First-principles data

r2SCAN+rVV10 gives CdZn₃(CN₂)₄ in #5 a volume of 12.2 Å³/atom.

Experimentally, YCrO4 (I41/amd) has a volume of 13.17 Å³/atom (diffraction). r²SCAN predicts that scheelite-type YCrO₄ has a volume of 11.7 Å³/atom.

r2SCAN+rVV10 gives Al₅Pb₂Te₂ in #83 a volume of 24.6 Å³/atom.

r²SCAN gives Mg4P6N12Te in P1 a volume of 12.7 Å³/atom.

As measured, CO2 (Pa-3) has a volume of 14.82 Å³/atom (150 K, diffraction). r2SCAN+rVV10 predicts that CO₂ in #166 has a volume of 13.6 Å³/atom.

r²SCAN gives In₃Ga₃As₂P₄ in #122 a volume of 23.7 Å³/atom.

r2SCAN+U predicts that CsNaV2Si4O12 in C2/m has a volume of 12.9 Å³/atom.

r²SCAN predicts that Fe₄CoAlSi₄ in #99 has a volume of 10.4 Å³/atom.

r²SCAN gives V₄ReSi₃ in #140 a volume of 13.2 Å³/atom.

r²SCAN predicts that Ca5Ni2In in I4/mcm has a volume of 27.3 Å³/atom.

r²SCAN gives CaTiNiPtBi₂ in #24 a volume of 21.8 Å³/atom.

r2SCAN+rVV10 predicts that MgSc₂S₃ in #71 has a volume of 17.5 Å³/atom.

HSE gives BaMg₂N₂ in #164 a volume of 15.6 Å³/atom.

r²SCAN gives Ti₁₀O₁₃N₃ in #63 a volume of 11.1 Å³/atom.

r²SCAN predicts that Be2GeO4 in P21/c has a volume of 9.4 Å³/atom.

HSEsol gives LiBe₂GaTe₄ in #121 a volume of 24.9 Å³/atom.

r²SCAN predicts that Ni3GeO8 in R-3m has a volume of 10.2 Å³/atom.

r2SCAN+rVV10 gives ScHf₄GaSb₂ in #140 a volume of 20.4 Å³/atom.

r2SCAN+U predicts that ThMo2O6 in Pnma has a volume of 12.9 Å³/atom.

r²SCAN predicts that Cu₂AuVSe₄ in #164 has a volume of 21.2 Å³/atom.

r²SCAN predicts that Tc2Os3C in P-6m2 has a volume of 12.6 Å³/atom.

In the lab, Ga2S3 (Cc) shows a volume of 21.34 Å³/atom (294 K, diffraction). r2SCAN+rVV10 gives monoclinic Ga₂S₃ in #9 a volume of 21.4 Å³/atom.

r²SCAN predicts that MgGeAs₂ in #122 has a volume of 24.7 Å³/atom.

r2SCAN+rVV10 predicts that ordered Cd₀.₅Zn₀.₅P₂ in #7 has a volume of 21.2 Å³/atom.